DFT results

PBE run on PbSnO₂, 2D sheet (remark: without LO-TO splitting) finished: highest phonon wavenumber at q = 0 (without LO–TO splitting) = 479 cm-1
PBEsol run on Sn3Se2Te (space group P-3m1), +1.5% biaxial strain in the (0001) plane, other dimensions held (remark: without LO-TO splitting) finished: highest phonon wavenumber at q = 0 (without LO–TO splitting) = 146 cm-1
PBEsol run on rhombohedral TeO₃ (space group R3̄c), -4.5% biaxial strain parallel to (0001) (remark: without LO-TO splitting) finished: highest phonon wavenumber at q = 0 (without LO–TO splitting) = 808 cm-1
PET-OMAD-S (machine-learned potential) run on trigonal B₂AsSb (space group P3m1), -2.4% (0001) biaxial strain, out-of-plane dimension fixed (remark: without LO-TO splitting) finished: highest phonon wavenumber at q = 0 (without LO–TO splitting) = 681 cm-1
PET-MAD-S 1.6+D3(BJ) (machine-learned potential) run on rhombohedral GaS (space group R3̄m), uniaxial strain ε = -1% along [11̄00] (remark: without LO-TO splitting) finished: highest phonon wavenumber at q = 0 (without LO–TO splitting) = 364 cm-1; vs experiment: GaS (3R rhombohedral R-3m): highest zone-centre phonon = 362 cm⁻¹ (film, Raman)
PBEsol run on tetragonal WSi2 (space group I4/mmm), -1.5% biaxial strain in the (001) plane, other dimensions held (remark: without LO-TO splitting) finished: highest phonon wavenumber at q = 0 (without LO–TO splitting) = 451 cm-1; vs experiment: WSi2 (I4/mmm): highest zone-centre phonon = 450 cm⁻¹ (film, Raman scattering)
MACE-MPA-0 (machine-learned potential) run on cubic PbSrTi₂O₆ (space group Fm3̄m), in the BaSrTi₂O₆ lattice (remark: without LO-TO splitting) finished: highest phonon wavenumber at q = 0 (without LO–TO splitting) = 752 cm-1
r2SCAN run on tetragonal ZrO₂ (space group P4₂/nmc), pressurized to 6 GPa (remark: without LO-TO splitting) finished: highest phonon wavenumber at q = 0 (without LO–TO splitting) = 675 cm-1; vs experiment: ZrO2 (tetragonal, P42/nmc) at ambient pressure: highest zone-centre phonon = 648 cm⁻¹ (powder, Raman spectroscopy)
PBE run on half-Heusler ScPtSb (space group F4̄3m) (remark: without LO-TO splitting) finished: highest phonon wavenumber at q = 0 (without LO–TO splitting) = 217 cm-1
PET-OMAD-S (machine-learned potential) run on trigonal TaTiCN (space group P3m1) (remark: without LO-TO splitting) finished: highest phonon wavenumber at q = 0 (without LO–TO splitting) = 628 cm-1
PBE run on layered LiCoO2 (space group R-3m), +3% biaxial strain in the (0001) plane (remark: without LO-TO splitting) finished: highest phonon wavenumber at q = 0 (without LO–TO splitting) = 545 cm-1; vs experiment: unstrained LiCoO2 (rhombohedral layered, R-3m): highest zone-centre phonon = 595 cm⁻¹ (Raman spectroscopy)
PBE run on tetragonal CdHgSe₂ (space group P4̄m2) (remark: without LO-TO splitting) finished: highest phonon wavenumber at q = 0 (without LO–TO splitting) = 175 cm-1
PBE+D3(BJ) run on berndtite (SnS₂) (space group P3̄m1), +3% biaxial strain parallel to (0001) (remark: without LO-TO splitting) finished: highest phonon wavenumber at q = 0 (without LO–TO splitting) = 311 cm-1; vs experiment: unstrained SnS2 (P-3m1): highest zone-centre phonon = 339 cm⁻¹ (single crystal, room-temperature far-infrared reflectivity)
PBEsol run on orthorhombic BaPbSn₂O₆ (space group Amm2), +0.5% biaxial strain parallel to (001) (remark: without LO-TO splitting) finished: highest phonon wavenumber at q = 0 (without LO–TO splitting) = 674 cm-1
MACE-MPA-0 (machine-learned potential) run on YAl2N3 (space group Cmcm) (remark: without LO-TO splitting) finished: highest phonon wavenumber at q = 0 (without LO–TO splitting) = 726 cm-1
CHGNet 0.3.0 (machine-learned potential) run on delta′-LiAl₃ (space group Pm3̄m), uniaxial strain ε = +0.75% along [111] (remark: without LO-TO splitting) finished: highest phonon wavenumber at q = 0 (without LO–TO splitting) = 332 cm-1
PET-MAD-S 1.6 (machine-learned potential) run on cubic MgAl₂S₄ (space group Fd3̄m) (remark: without LO-TO splitting) finished: highest phonon wavenumber at q = 0 (without LO–TO splitting) = 428 cm-1
r2SCAN run on CaGa2P2 (space group P63/mmc), at 3 GPa (remark: without LO-TO splitting) finished: highest phonon wavenumber at q = 0 (without LO–TO splitting) = 346 cm-1
PBE run on hexagonal LaRu₃Si₂ (space group P6/mmm), uniaxial strain ε = +3% along [0001] (remark: without LO-TO splitting) finished: highest phonon wavenumber at q = 0 (without LO–TO splitting) = 384 cm-1
PET-MAD-S 1.6+D3(BJ) (machine-learned potential) run on tetragonal HgBr₂ (space group P4₂/nmc) (remark: without LO-TO splitting) finished: highest phonon wavenumber at q = 0 (without LO–TO splitting) = 161 cm-1
PET-OMat-S (machine-learned potential) run on trigonal CdZnSeTe (space group P3m1), +1% biaxial strain parallel to (0001) (remark: without LO-TO splitting) finished: highest phonon wavenumber at q = 0 (without LO–TO splitting) = 170 cm-1
PET-OMAD-S (machine-learned potential) run on rhombohedral MgGeN₂ (space group R3m), +2% biaxial strain parallel to (0001) (remark: without LO-TO splitting) finished: highest phonon wavenumber at q = 0 (without LO–TO splitting) = 795 cm-1
PBEsol run on cubic CuAl₃ (space group Pm3̄m) (remark: without LO-TO splitting) finished: highest phonon wavenumber at q = 0 (without LO–TO splitting) = 339 cm-1
PET-MAD-S 1.6 (machine-learned potential) run on rutile WO2 (space group P42/mnm) (remark: without LO-TO splitting) finished: highest phonon wavenumber at q = 0 (without LO–TO splitting) = 745 cm-1